When a (0001)-oriented Sn surface (#194) (3.8-Å-thick slab passivated with hydrogen) is calculated with rVV10, the ionization potential is 5.1 eV.
When an atomically thin sheet of rhombohedral CrCl3 (thickness of 2 layers) is calculated with rev-vdW-DF2, the ionization potential is 6.7 eV.
When a (11-20)-oriented MgGeN2 surface (#156) (6.4 Å thin film) is calculated with PBEsol, the ionization potential is 5.1 eV.
We ran PBE0@PBE on the (100) surface of Si2CN4 (Aea2) (11.1 Å film) and found that its ionization potential is 7.8 eV.
When a (110)-oriented rock-salt NaCl surface (9.9 Å thin film) is calculated with WC, the ionization potential is 6.2 eV. When NaCl (Fm-3m) is measured, the ionisation energy is 8.54 eV (photoelectric threshold).
When an atomically thin sheet of In2SeS (#160) (thickness of 4 layers) is calculated with PBE+D3(BJ) (remark: doubtful), the ionization potential is 5.3 eV.
When a (10-10)-oriented wurtzite BN surface (8.8 Å thin film) is calculated with vdW-DF2, the ionization potential is 6.7 eV.
We ran r2SCAN on a (11-20)-oriented BeZn2S3 surface (#156) (3.7 Å thin film) and found that its ionization potential is 6.6 eV.
When the (001) surface of BaLa2ZrO6 (P21/c) (12.0 Å film) is calculated with PBEsol, the ionization potential is 4.2 eV.
When the (100) surface of SnGeSi (C2/m) (12.4 Å film, hydrogen-capped) is calculated with PBEsol, the ionization potential is 4.4 eV.
When a (11-20)-oriented ZnGeN2 surface (#160) (8.0 Å thin film) is calculated with PBEsol, the ionization potential is 5.5 eV.
We ran RPBE on a (11-20)-oriented wurtzite AlAs surface (#186) (6.0 Å thin film) and found that its ionization potential is 5.2 eV. Measurements on AlAs (F-43m) find an ionisation energy of 6 eV.
We ran HSE06 on a (100)-oriented In2TeS surface (#31) (6.3 Å thin film) (remark: doubtful: the step to a band edge, which was taken from another method's bands, may not hold here) and found that its ionization potential is 5.4 eV.
We ran HSE06 on the (001) surface of alpha-cristobalite-like CO2 (P41212) (4.2 Å film) and found that its ionization potential is 10.4 eV.
When the (11-20) surface of CdHgZn3S5 (R3m) (5.9 Å film) is calculated with PBE, the ionization potential is 6.0 eV.
We ran PBE+D3(BJ) on an atomically thin sheet of ZrPtS2Se2 (#6) (1 layer thick) (remark: doubtful) and found that its ionization potential is 5.3 eV.
When an atomically thin sheet of Pb2SO is calculated with WC, the ionization potential is 4.2 eV.
We ran PBE on a (11-20)-oriented NaBiSSe surface (#160) (4.1 Å thin film) and found that its ionization potential is 4.8 eV.
We ran PBEsol on the (11-20) surface of SrPbTe2 (R-3m) (7.1 Å film) and found that its ionization potential is 4.0 eV.
When a neutral H vacancy in a sheet of LiOH (24-atom cell) is calculated with PBE (remark: doubtful), the ionization potential is 5.4 eV.
When an atomically thin sheet of antimonselite (Sb2Se3) (thickness of 2 layers) is calculated with r2SCAN+D3(BJ), the ionization potential is 5.2 eV. Experimentally, Sb2Se3 (orthorhombic, Pbnm setting, Pnma) has an ionisation energy of 5.13 eV ((100) face, XPS valence band edge and secondary electron cut-off).
We ran r2SCAN on a (100)-oriented Lu4S5O surface (#5) (9.8 Å thin film) and found that its ionization potential is 5.8 eV.
We ran PBEsol on a (11-20)-oriented In2CS surface (#156) (5.7 Å thin film) and found that its ionization potential is 4.8 eV.
We ran PBE0@PBE on a (010)-oriented fergusonite YNbO4 surface (#15) (16.6 Å thin film) and found that its ionization potential is 8.7 eV.